First-principles data

Nb$_{2}$WMoSe$_{8}$ in Pmm2, orthorhombic, neutral interstitial W, 24-atom cell by GFN1-xTB (tight binding) → density of electronic states g(E) within roughly 0.4 eV on either side of the Fermi level 0.614 states/eV per atom
MnP-type platinum silicide, neutral Pt-site vacancy, 32-atom cell, Pt-rich by optB88-vdW (remark: doubtful: it includes the strain energy of another functional's geometry) → ΔE$_{f}$ 1.09 eV
Pt$_{3}$PdGeSi$_{3}$ in Pm, monoclinic, Al at the Si position (next to 1 Pd, 5 Pt and 2 Si), 1 in 12 by DFT-PBEsol → substitution energy -0.74 eV
(110)-oriented CoCuAl surface in F$\bar{4}$3m, cubic, 5.9 Å film by DFT-r2SCAN (remark: doubtful: it includes the strain energy of another functional's geometry) → E$_{surf}$ 1.15 J m⁻²
(010)-oriented marcasite-type ruthenium ditelluride surface in Pnnm, orthorhombic, 12.8 Å film by DFT-PBE (remark: doubtful: it includes the strain energy of another functional's geometry) → E$_{surf}$ 0.94 J m⁻²
In$_{4}$P$_{2}$AsSb in Pmm2, orthorhombic by DFT (LDA) (remark: doubtful) → elastic Debye temperature θ$_{D}$ 251.6 K
LaAuAl$_{3}$ in I4mm, tetragonal, neutral La-site vacancy, 25-atom cell by rSCAN → density of electronic states g(E) within roughly 0.4 eV on either side of the Fermi level 0.364 states/eV per atom
HfSnO$_{4}$ in Cmmm, orthorhombic, neutral Sn-site vacancy, under -0.75% of biaxial strain in the (001) plane ({001} on the underlying tetragonal axes), 24-atom cell, from the pure elements by DFT-PBEsol → ΔE$_{f}$ 10.51 eV
(100)-oriented PtPdSi$_{2}$ surface in Pmn2$_{1}$, orthorhombic, 10.6 Å film by DFT-PBEsol → work function φ 4.90 eV
A15 trivanadium silicide in Pm$\bar{3}$n, cubic by PW91 (remark: doubtful) → density of electronic states g(E) within roughly 0.4 eV on either side of the Fermi level 1.177 states/eV per atom
CuAu-ordered Ga$_{2}$SbAs in P$\bar{4}$m2, tetragonal by LAK (remark: doubtful: it includes the strain energy of another functional's geometry) → mixing enthalpy with respect to F$\bar{4}$3m GaAs and F$\bar{4}$3m GaSb 37.90 meV per atom
Bi$_{2}$O$_{2}$S (bismuth oxysulfide) in I4/mmm, tetragonal, (100) slab, 5.7 Å film by PBE+D3(BJ) → work function φ 4.29 eV
(11$\bar{2}$0)-oriented SnSi$_{5}$ surface in P3m1, trigonal, 4.0 Å film, hydrogen-capped by GLLB-SC → calculated E$_{g}$^dir 3.182 eV
(100)-oriented tetragonal BaNi$_{2}$As$_{2}$ surface, 8.2 Å film by PET-OMat-S (machine-learned potential) → E$_{surf}$ 0.53 J m⁻²
ZnSiS$_{3}$ in Cc, monoclinic by HSE06@PBE → calculated E$_{gap}$ 3.55 eV
(010)-oriented Sb$_{4}$Se$_{3}$Te$_{3}$ surface in C2/m, monoclinic, 6.2 Å film by DFT (LDA) → work function φ 4.98 eV
Ta$_{2}$TiMoS$_{8}$ in Pmm2, orthorhombic, neutral Mo-on-Ta antisite (site 2 of 2), 24-atom cell, from the pure elements by optB88-vdW (remark: doubtful: it includes the strain energy of another functional's geometry) → ΔE$_{f}$ 0.65 eV
Ge$_{2}$SSe in Pmc2$_{1}$, orthorhombic, 2D sheet, 3 layers by optB88-vdW (remark: doubtful) → ionization potential 4.67 eV; vs experiment: Ge2SSe (alloy, Pnma): ionisation energy 5.6 eV (XPS)
Pb$_{2}$SSe in C2/m, monoclinic by PET-OMAD-S (machine-learned potential) → K$_{0}$ 50 GPa
KLaTi$_{2}$O$_{6}$ in Fm$\bar{3}$m, cubic by SevenNet-l3i5 (machine-learned potential) → K$_{0}$ 171 GPa
(010)-oriented GeSe$_{2}$O$_{6}$ surface in P2$_{1}$/c, monoclinic, 7.0 Å film by DFT-r2SCAN → electron affinity (EA) 3.99 eV
ZrSiC$_{2}$ in P6$_{3}$mc, hexagonal by DFT-PBE (remark: without LO-TO splitting) → highest Γ-point phonon frequency 782 1/cm
orthorhombic SrSnO3 in Pnma, (001) surface, 11.6 Å film by PBE+D3 (remark: doubtful: it includes the strain energy of another functional's geometry) → E$_{surf}$ 1.33 J m⁻²
ZnSiN$_{2}$ (zinc silicon nitride) in P3m1, trigonal, neutral Si-site vacancy, 36-atom cell by DFT-PBE (remark: doubtful: the moment doesn't fit the electron count, so bands are partly filled on this k-mesh) → calculated width of the largest electronic gap close to E$_{F}$ 1.305 eV, calculated electronic gap between occupied and empty levels 0.000 eV